DFT results

ordered SnS₁.₅Se₀.₅ (space group Cm, No. 8), nanosheet, 2 ML
functional: HSE06@PBE
remark: doubtful
conduction band minimum below the vacuum level: 5.2 eV

HgBiAs (space group P3m1), (11-20) surface, 10.2 Å film
functional: MS-B86bl
conduction band minimum below the vacuum level: 3.7 eV

MgCa₂S₃(010) surface (space group Immm, No. 71), 13.8 Å thick film
functional: r2SCAN meta-GGA
conduction band minimum below the vacuum level: 2.0 eV

ordered GaSe₀.₅S₀.₅ (space group Imm2, No. 44), nanosheet, number of layers: 1
functional: r2SCAN+D3(BJ)
conduction band minimum below the vacuum level: 3.5 eV

WAg₂Se₄ (space group I4̄2m, No. 121), nanosheet, number of layers: 1
functional: rVV10
conduction band minimum below the vacuum level: 4.1 eV

ordered Ge₀.₅Si₀.₅C(100) surface (space group Ama2, No. 40), 5.3 Å thick film
functional: DFT (PBEsol)
conduction band minimum below the vacuum level: 4.6 eV

ordered In₀.₂Al₀.₈P₀.₂Sb₀.₈(100) surface (space group I4̄, No. 82), 14.4 Å thick film
functional: WC
conduction band minimum below the vacuum level: 4.3 eV

TlCaBr₃, Na dopant on a Ca site in a sheet, 1 in every 6 substituted
functional: DFT (PBEsol)
remark: doubtful
conduction band minimum below the vacuum level: 5.8 eV

CdK₂Rb₂P₂(112̄0) surface (space group R3̄m, No. 166), 5.8 Å thick film
functional: r2SCAN meta-GGA
conduction band minimum below the vacuum level: 1.2 eV

MgI2 (space group P3m1), sheet, 1 layer
functional: rVV10
conduction band minimum below the vacuum level: 3.0 eV

SrBaSi(110) surface (space group F4̄3m, No. 216), 10.9 Å thick film
functional: DFT (PBEsol)
conduction band minimum below the vacuum level: 2.5 eV

WSeTe (space group Pmmn), sheet, 2 layers
functional: HSE06 hybrid DFT
conduction band minimum below the vacuum level: 3.6 eV

LaCO(010) surface (space group C2/m, No. 12), 7.9 Å thick film
functional: DFT (PBEsol)
conduction band minimum below the vacuum level: 1.8 eV

SiS₂(110) surface (space group Pna2₁, No. 33), 13.9 Å thick film
functional: DFT-LDA
conduction band minimum below the vacuum level: 5.3 eV

scheelite-type VGdO₄(001) surface, 11.3 Å thick film
functional: HSE06 hybrid DFT
conduction band minimum below the vacuum level: 3.9 eV

In5NP3As (space group R3m), (11-20) surface, 6.1 Å film
functional: WC
conduction band minimum below the vacuum level: 4.3 eV

PtRb₂H₆(110) surface (space group Fm3̄m, No. 225), 11.9 Å thick film
functional: TPSS
conduction band minimum below the vacuum level: 1.2 eV

CuGeSiP₃, slab model of the (010) surface, roughly 8 angstroms thick, using the ordered phase's crystallographic axes
functional: r2SCAN meta-GGA
conduction band minimum below the vacuum level: 5.2 eV

VMgO₃(010) surface (space group Cmcm, No. 63), 5.1 Å thick film
functional: HSE06 hybrid DFT
conduction band minimum below the vacuum level: 3.1 eV

SnPo(110) surface (space group F4̄3m, No. 216), 5.1 Å thick film
functional: DFT-LDA
conduction band minimum below the vacuum level: 3.9 eV

CdTe (space group Pbca), (001) surface, 8.0 Å film
functional: DFT-LDA
conduction band minimum below the vacuum level: 4.1 eV
experimental value: CdTe (zinc blende, F-43m): electron affinity 4.28 eV (300 K)

Ge₂PtS₂Te₂, neutral Ge vacancy in a sheet, 35-atom supercell
functional: DFT (PBEsol)
remark: doubtful
conduction band minimum below the vacuum level: 4.9 eV

CsAuSe3 (space group C2/c), (010) surface, 13.1 Å film
functional: DFT (PBEsol)
conduction band minimum below the vacuum level: 4.0 eV

BiSb₃S₂Te₄ (space group Pm, No. 6), nanosheet, 2 ML
functional: r2SCAN+D3(BJ)
remark: doubtful
conduction band minimum below the vacuum level: 4.3 eV

Sr2CaBN3 (space group P4/mmm), (110) surface, 10.4 Å film
functional: DFT (PBEsol)
conduction band minimum below the vacuum level: 1.7 eV

Pt₃TeS₂Se₃ (space group Cm, No. 8), nanosheet, number of layers: 1
functional: HSE12
remark: doubtful
conduction band minimum below the vacuum level: 3.9 eV

Ag₂SiTe₃(010) surface (space group Cmc2₁, No. 36), 11.4 Å thick film
functional: WC
conduction band minimum below the vacuum level: 4.2 eV

ZnTe(010) surface (space group Pmmn, No. 59), 6.6 Å thick film
functional: HSEsol
conduction band minimum below the vacuum level: 3.5 eV
experimental value: ZnTe (F-43m): electron affinity 3.53 eV

VZnO₃(001) surface (space group P1̄, No. 2), 5.0 Å thick film
functional: DFT (PBEsol)
conduction band minimum below the vacuum level: 4.5 eV

InAlAsSb (space group Pmn21), (100) surface, 6.5 Å film
functional: HSE12
conduction band minimum below the vacuum level: 4.1 eV

MgInBr3 (space group Pnma), (001) surface, 15.1 Å film
functional: r2SCAN meta-GGA
conduction band minimum below the vacuum level: 3.6 eV

Pb₃S₂Se(100) surface (space group Immm, No. 71), 4.2 Å thick film
functional: r2SCAN meta-GGA
conduction band minimum below the vacuum level: 3.0 eV